First-principles data

r2SCAN+rVV10 run on TlAgSe (P4/nmm) finished: formation energy = -0.3 eV per atom [measured: TlAgSe (phase not stated): formation enthalpy = -75.8 kJ/mol (298 K, EMF)]
an optimally tuned hybrid (PBE-based) run on SrCa4O5 (No. 166) finished: tuned share of exact exchange at short range = 27.9 %, spread of the Wannier function that it's tuned on = 1.25 Å²
r2SCAN+U run on LiFe(PO4)F (P-1) finished: computed band gap = 2.6 eV
r2SCAN+rVV10 run on BaZn(CO3)F2 (No. 176), ISPIN = 1 finished: volume = 12 Å³ per atom [measured: BaZn(CO3)F2 (P63/m): volume = 12.56 Å³/atom (diffraction)]